Computed values

crystal  symmetry  case  method  remark  result  expt.
rock-salt TiN  Fm-3m  Mn substituting for Ti, 1 in 16  DFT-PBEsol  -  a-axis lattice constant 4.202 Å; avg. dopant–NN distance (6 neighbors) 2.097 Å; ΔV_atom/V_atom -0.310 %  -
Nb3Te4  P63/m  (0001) surface, 3.6 Å film  DFT-PBEsol  -  surface formation energy 0.61 J/m2  -
SnGeSe4  I-4  Ga substituting for Sn, under +1.5% of biaxial strain in the (001) plane, 1 in 5  DFT-PBE  -  a-axis lattice constant 6.284 Å; lattice parameter c 9.727 Å; avg. dopant–NN distance (4 neighbors) 2.460 Å; ΔV_atom/V_atom -1.210 %  -
tetragonal MgTiCu₂  P4/mmm, no. 123  -  PW91  -  N(E) within ~0.4 eV of EF 0.691 states/eV per atom; spin polarization P close to the Fermi level 12.99 %; largest local spin magnetic moment μ_spin 0.383 μB  -
hexagonal WMo₃C₄  P6̄m2, no. 187  phosphorus replacing carbon (next to 6 Mo), 1 out of 12  DFT-PBEsol  -  a-axis lattice constant 5.848 Å; lattice parameter c 2.848 Å; avg. dopant–NN distance (6 neighbors) 2.296 Å; ΔV_atom/V_atom 3.248 %  -
Pt2Mo-type MoNi₂  Immm, no. 71  (110) surface, slab thickness = 10.5 Å  DFT-PBEsol  -  N(E) within ~0.2 eV of EF 0.856 states/eV per atom  -
monoclinic AlBP₂  C2/m, no. 12  (100) surface, slab thickness = 5.9 Å  DFT-PBEsol  -  surface formation energy 0.72 J/m2  -
2H-SiC  P63mc  (10-10) surface, 16.0 Å film, hydrogen-capped  DFT-PBEsol  -  ionization potential (IP) 4.91 eV  -
In3Ga2N5  Cm  -  PET-OMAD-S (machine-learned potential)  -  formation energy from the elements -0.21 eV/atom  -
InGaN2  P3m1  (11-20) surface, 8.4 Å film  HSE06@PBE  -  calculated smallest valence-to-conduction band gap at the same k-point 1.705 eV  In0.5Ga0.5N (alloy, wurtzite, P63mc): band gap 1.75 eV (film, 295 K, optical absorption)
rhombohedral Hf₅C₂N₃  R3̄m, no. 166  -  PET-OMAD-S (machine-learned potential)  -  bulk modulus B0 249 GPa  -
tetragonal Pt₂Si  -  neutral silicon on the platinum site, 24 atoms/cell  DFT-PBE  -  N(E) within ~0.4 eV of EF 0.365 states/eV per atom  -
trigonal Ga₂Al₂Sb₃As  P3m1, no. 156  -  PET-MAD-S 1.6 (machine-learned potential)  doubtful: the cell and its end members may not have kept one structure  mixing enthalpy with respect to P3m1 GaAlSb₂ and P3m1 GaAlAs₂ 16.14 meV/atom  -
monoclinic Pt₃Ni₄  C2/m, no. 12  -  DFT-PBE  -  a-axis lattice constant 11.41 Å; lattice parameter b 2.695 Å; lattice parameter c 6.411 Å; density 14.76 g cm⁻³; ⟨dNN⟩ 2.534 Å; conventional-cell β 110.6 deg  -
AlTaO₄  -  (001) film, ~10 Å thick, outermost O replaced by Se  DFT-PBEsol  -  ⟨dNN⟩ 1.980 Å; thickness excluding van der Waals radii 10.71 Å; minimum distance d_min from a substitution site to any atom in the rest of the slab 2.466 Å  -
hexagonal NiCu  P6̄m2, no. 187  (112̄0) surface, slab thickness = 6.2 Å  MEAM (force field)  -  surface formation energy 1.62 J/m2  -
orthorhombic RhCoNi₃  Imm2, no. 44  -  DFT-PBE  -  N(E) within ~0.4 eV of EF 1.281 states/eV per atom; spin polarization P close to the Fermi level -48.11 %; largest local spin magnetic moment μ_spin 1.807 μB  -
In2AlAs3  I-4m2  (100) surface, 4.2 Å film  HSEsol  -  calculated smallest valence-to-conduction band gap at the same k-point 2.295 eV  -
monoclinic In₃Ga₂AlN₆  Cm, no. 8  -  DFT-PBEsol  -  calculated largest energy gap near the Fermi level 0.679 eV; calculated gap between the highest occupied and lowest unoccupied levels 0.679 eV  -
InGaS₂  -  cadmium replacing gallium in a sheet, 1 out of 9  DFT-PBEsol  -  total spin moment per cell 1 μB; largest local spin magnetic moment μ_spin 0.075 μB  -
zinc blende CuBr  -  sulfur replacing bromine, 1 out of 16  DFT-r2SCAN  -  calculated largest energy gap near the Fermi level 1.004 eV; calculated gap between the highest occupied and lowest unoccupied levels 0.000 eV  undoped CuBr (cubic, F-43m): band gap 2.94 eV (300 K, direct)
KRbSn2O3  R-3m  -  DFT-PBE  -  average volume per atom 23.7 A^3/atom  -
Si5C  I-4m2  neutral Cu interstitial, 30-atom cell  RPBE  -  N(E) within ~0.4 eV of EF 0.154 states/eV per atom  -
cubic Pb₂NiWO₆  Fm3̄m, no. 225  -  DFT-PBEsol  -  calculated band-gap energy 0.96 eV  -
rhombohedral NaBiF₄  R3̄m, no. 166  (112̄0) surface, slab thickness = 8.2 Å  DFT-PBE  -  CBM depth below vacuum 2.32 eV  -
rhombohedral Al₅P₂As₃  R3m, no. 160  (112̄0) surface, slab thickness = 8.0 Å  HSEsol  -  ionization potential (IP) 6.00 eV  -
hexagonal ZrNbN₂  P6̄m2, no. 187  (112̄0) surface, slab thickness = 9.2 Å  DFT-PBE  -  ⟨dNN⟩ 2.148 Å; slab thickness between the outermost nuclei 7.720 Å; shortest interatomic contact 2.025 Å  -
trigonal MoWS₃Se  P3m1, no. 156  bismuth replacing selenium (next to 3 Mo), 1 out of 6  DFT (LDA)  doubtful  total spin moment per cell 0.035 μB; largest local spin magnetic moment μ_spin 0.010 μB  -
trigonal LuF₃  P3̄m1, no. 164  (101̄0) surface, slab thickness = 13.4 Å  DFT-PBE  -  surface formation energy 0.28 J/m2  -
cubic SrF2  Fm-3m  (110) surface, 10.2 Å film  DFT-PBEsol  -  ⟨dNN⟩ 2.435 Å; slab thickness between the outermost nuclei 8.095 Å; shortest interatomic contact 2.385 Å  -
monoclinic W₂MoSi₆  C2/m, no. 12  (001) surface, slab thickness = 13.4 Å  DFT-r2SCAN  -  surface formation energy 2.94 J/m2  -
hcp Ti  -  neutral hydrogen interstitial defect, 36-atom simulation cell, +2.4% equibiaxial strain parallel to (0001)  DFT-PBE  -  N(E) within ~0.4 eV of EF 1.272 states/eV per atom  -